crystal & symmetry & case & theory & calculated band gap [eV] & measured \\
\hline
K8Ba3CdIr4O16 & C2 & - & r2SCANh & 1.70 & - \\
triclinic PtSbSiS₄Br₃ & No. 2 & - & r2SCAN+rVV10 & 1.57 & - \\
CsNbTeO6 & Ima2 & - & HSE & 4.24 & - \\
ZnAl2GeAs4 & Cmc21 & - & r²SCAN & 0.46 & - \\
orthorhombic Sr₂(CO₃)(OH)₂ & No. 63 & - & HSE06+D3 & 5.13 & - \\
Ag2ZnSiS4 & Pc & - & G0W0 with spin-orbit coupling & 3.09 & optical gap = 3.28 eV \\
tetragonal AlRbTe₂ & No. 122 & - & HSE06+D3 & 3.01 & - \\
tetragonal Ni₂GeSi₃ & No. 115 & - & r²SCAN & 0.00 & - \\
tetragonal CdAg₂Si₂P₄ & No. 82 & - & HSE & 1.31 & - \\
Tl2GeO3 & C2/c & - & HSE & 2.64 & - \\
triclinic Zn₂₃Sr₁₁Tl₂O₃₆ & No. 1 & without spin polarization & HSE & 2.19 & - \\
Tl4Ti3S14 & C2/c & - & DD-RSH-CAM with spin-orbit coupling & 2.33 & - \\
tetragonal CrBa₂S₄ & No. 139 & - & HSE & 0.00 & - \\
monoclinic NbAlO₄ & No. 12 & - & HSE & 5.12 & - \\
Ba2Ge2BN & P21/m & - & r2SCAN+rVV10 & 0.00 & - \\
orthorhombic CdHg₃Se₄ & No. 31 & - & r2SCAN+rVV10 & 0.00 & - \\
Ag2S & P212121 & - & r2SCANh & 0.86 & Ag2S (α, acanthite, P21/c): band gap = 0.9 eV (300 K, direct) \\
monoclinic In₇ScO₁₂ & No. 15 & - & HSE & 2.97 & - \\
cubic W₃Sc₂O₁₂ & No. 230 & - & r²SCAN & 4.55 & - \\
cubic HfRu₂Si & No. 225 & - & r²SCAN & 0.34 & - \\
cubic Bi₅Y₃O₁₂ & No. 217 & - & HSE & 3.89 & - \\
WNi6In & P-3m1 & - & r²SCAN & 0.00 & - \\
Mg3SbN & Pm-3m & - & r2SCANh & 1.68 & Mg3SbN (Pm-3m): smallest direct gap = 1.3 eV (film, 295 K, optical absorption onset) \\
monoclinic Ru₂NaK₃O₈ & No. 15 & - & r²SCAN & 1.26 & - \\
orthorhombic Mg₂PI & No. 33 & - & HSE & 3.02 & - \\
triclinic ReCd₈Hg₂MgS₁₂ & No. 1 & - & HSE & 0.00 & - \\
Sr2LaTaO6 & Pc & - & r²SCAN & 4.60 & - \\
monoclinic Cs₁₂Br₁₃ & No. 12 & - & HSE & 3.12 & - \\
RaMg2Sb2 & P-3m1 & - & r²SCAN & 1.26 & - \\
monoclinic BeZn₂Te₃ & No. 9 & - & G0W0 with spin-orbit coupling & 2.91 & - \\
orthorhombic Ga₃IO₈ & No. 65 & - & G0W0 with spin-orbit coupling & 2.37 & - \\
Hf2S & P63/mmc & - & r²SCAN & 0.00 & - \\